Computed values

trigonal Ga4Se3S (space group P3m1) / DFT-PBE / hole mass (harmonic mean over directions) 0.268 m_e
hexagonal ScGaN2 (space group P-6m2), on the lattice of ScAlN2 / DFT-PBEsol / mean distance to the nearest neighbour 2.030 Å / mean distance from the Ga site to its 5 nearest neighbours 2.084 Å
tetragonal MnCd2S3 (space group I-4m2), on the lattice of MnHg2S3 / DFT-HSE06 / net moment 0.00 μB per atom
spinel MnIn2O4, +1.5% biaxial strain in the (001) plane, other dimensions held / DFT-PBE / net moment 0.00 μB per atom
monoclinic TiTa2W3 (space group P2/m), -1.2% biaxial strain in the (100) plane / DFT-r2SCAN / longest distance from W to its first shell of neighbours 3.226 Å / strain normal to the (100) plane 1.300 %
monoclinic PdNi3Si4 (space group Pm), +1.2% uniaxial strain along [001] / DFT-r2SCAN / volume 12.7 Å³ per atom
tetragonal ZnSnO2 (space group I4mm) / PBE+D3(BJ) / elastic constant C44 21.85 GPa
orthorhombic HfZr2TiO8 (space group C222), -2% biaxial strain in the (001) plane / PET-OMat-S (machine-learned potential) / volume 13.5 Å³ per atom
B2 LuAu (space group Pm-3m) / SCAN / density of states within about 0.2 eV of the Fermi level 0.429 states/eV per atom / mean Fermi velocity 8.254 10⁵ m/s
tetragonal PbSnTi2O6 (space group P4/mmm) / DFT-PBEsol / elastic constant C13 126.7 GPa / elastic constant C33 319.1 GPa / elastic constant C44 95.12 GPa / Poisson's ratio (Hill average) 0.285 / longitudinal speed of sound in a polycrystal 6.652 km/s / transverse speed of sound in a polycrystal 3.646 km/s
monoclinic AgCrSi2O6 (space group C2/c) / PBE+U / net moment 0.30 μB per atom
Hf4ZrNbN6 (space group P3m1) / DFT-r2SCAN / density of states within about 0.4 eV of the Fermi level 0.306 states/eV per atom
SnSi3C4 (space group P3m1) / DFT-PBE / lattice constant a 3.219 Å / lattice constant c 10.60 Å / density 4.382 g/cm³ / mean distance to the nearest neighbour 1.916 Å
cubic Ag2KInF6 (space group Fm-3m) / DFT-r2SCAN / energy of formation -2.00 eV per atom
orthorhombic TiHfO4 (space group Cmmm) / SevenNet-0 (machine-learned potential) / energy of formation -3.29 eV per atom [measured: TiHfO4 (orthorhombic alpha-PbO2 type, disordered, Pbcn): formation enthalpy -2034 kJ/mol (powder, 298 K, oxide-melt solution calorimetry with tabulated oxide enthalpies)]
NiSi2 (space group Fm-3m), -2.4% biaxial strain in the (110) plane / DFT (LDA) / density of states within about 0.2 eV of the Fermi level 0.289 states/eV per atom / mean Fermi velocity 6.373 10⁵ m/s / energy relative to the unstrained cell 12.72 meV/atom
trigonal InGa2AlTe4 (space group P3m1) / HSEsol / theoretical smallest direct gap 1.148 eV
monoclinic Pb2ZrHfO6 (space group Pm) / DFT-PBEsol / hole mass (harmonic mean over directions) 0.567 m_e / energy relative to the Pmm2 structure -5.41 meV/atom
trigonal In3GaSe4 (space group P3m1), +2% biaxial strain in the (0001) plane, other dimensions held / r2SCAN+D4 / hole mass (harmonic mean over directions) 0.161 m_e
gallium telluride, isolated sheet / optB88-vdW / theoretical band gap 1.39 eV
trigonal ZrSnS2Se2 (space group P3m1) / DFT-PBEsol (remark: doubtful: it includes the strain energy of another functional's geometry) / energy of formation -0.93 eV per atom
NbWO4 (space group Cmmm), -2.4% uniaxial strain along [100], other dimensions held / DFT-PBEsol / energy relative to the unstrained cell 14.45 meV/atom / uniaxial stress, positive in tension -17.75 GPa
MgMnTe2 (space group Cm), +1.5% uniaxial strain along [001] / SevenNet-l3i5 (machine-learned potential) / volume 33.7 Å³ per atom
lead bromide, isolated sheet, +1.2% biaxial strain in its plane / MS2 / ionization potential 7.10 eV
WPI (space group P-6m2) / rev-vdW-DF2 / volume 20.4 Å³ per atom
γ′-Fe4C, spins ferromagnetic / WC / density of states within about 0.4 eV of the Fermi level 0.970 states/eV per atom / spin polarisation near the Fermi level -50.27 % / largest spin moment on one atom 2.800 μB
NbSe2 (space group I41/a) / DFT-PBE / density of states within about 0.4 eV of the Fermi level 0.465 states/eV per atom
orthorhombic Ti3Pt2CuAl6 (space group Imm2) / PET-OMAD-S (machine-learned potential) / volume 14.8 Å³ per atom
cementite-type Pd3P, +1.6% uniaxial strain along [010], other dimensions held / PET-OMAD-S (machine-learned potential) / energy relative to the unstrained cell 2.672 meV/atom / uniaxial stress, positive in tension 3.631 GPa
hexagonal potassium peroxide (space group P-62m) / HSE06@PBE / theoretical smallest direct gap 4.233 eV
cubic Cs2LiInF6 (space group Fm-3m) / CHGNet 0.3.0 (machine-learned potential) / volume 17.4 Å³ per atom
h-magnesium oxide, at 16 GPa / SevenNet-0 (machine-learned potential) / lowest optical phonon at the zone centre (negative if imaginary) 285.9 cm⁻¹